{"formula": "SnGe9Si6", "sg": "P3m1", "xc": "GFN1-xTB (tight binding)", "B_0 [GPa]": 73}
{"formula": "chromium(III) iodide", "case": "2D slab, isotropic in-plane strain of +1.5%", "xc": "DFT (PBE)", "largest local spin magnetic moment μ_spin [Bohr magnetons]": 3.207}
{"formula": "ordered Sb2S1.5Te1.5", "sg": "#12", "case": "uniaxially strained by +2.4% along [001]", "xc": "PBE+D3(BJ)", "longest S bond length in the first coordination shell [angstrom]": 3.122, "mean strain normal to the load axis [%]": -0.738}
{"formula": "4H diamond (carbon)", "sg": "#194", "xc": "DFT-LDA", "elastic stiffness constant C33 [GPa]": 1326, "elastic stiffness constant C44 [GPa]": 500.5, "ν_H": 0.073, "H_V (empirical estimate) [GPa]": 83.52, "polycrystalline P-wave velocity [km s⁻¹]": 18.24, "transverse wave speed c_T in a polycrystalline solid [km s⁻¹]": 12.38, "measured": "C (diamond, Fd-3m): Poisson's ratio = 0.07 (298 K), Vickers hardness = 10000 kgf/mm², or 98.067 GPa (CVD diamond), longitudinal speed of sound = 18000 m/s, transverse speed of sound = 12.8 km/s"}
{"formula": "gadolinium oxybromide", "sg": "#129", "case": "biaxially strained by -3% in the (001) plane, cell otherwise fixed", "xc": "TPSS", "magnetic moment per atom [μB/atom]": 2.33}
{"formula": "GeBi2S2Te2", "sg": "I-4m2", "xc": "DFT (PBE)", "a [angstrom]": 6.015, "cell parameter along the c axis [angstrom]": 11.11, "density [g/cc]": 6.694, "average nearest-neighbor distance [angstrom]": 2.861, "shortest Bi–X distance (X in the first shell) [angstrom]": 2.849, "longest Bi bond length in the first coordination shell [angstrom]": 3.145}
{"formula": "TiPtSi2", "sg": "P21/m", "case": "+2.25% biaxial strain in the (001) plane", "xc": "DFT (PBE)", "volume [Å³ per atom]": 16.2}
{"formula": "PdAuSn8", "sg": "#21", "xc": "DFT (PBEsol)", "density [g/cc]": 8.608, "average nearest-neighbor distance [angstrom]": 2.794}
{"formula": "Ba2Zr6BCl17", "sg": "I4/m", "xc": "MACE-MPA-0+D3(BJ) (machine-learned potential)", "volume [Å³ per atom]": 25.3, "measured": "volume = 25.01 Å³/atom (diffraction)"}
{"formula": "GaAlN2", "sg": "P3m1", "xc": "r2SCAN meta-GGA", "theoretical energy band gap [eV]": 3.32}
{"formula": "AgPt2SbO4", "sg": "#71", "xc": "DFT (PBE)", "remark": "doubtful: it includes the strain energy of another functional's geometry", "enthalpy of formation [eV per atom]": -0.24}
{"formula": "CsCl-type cobalt monosilicide", "sg": "#221", "xc": "DFT (PBEsol)", "magnetic moment per atom [μB/atom]": 0.23}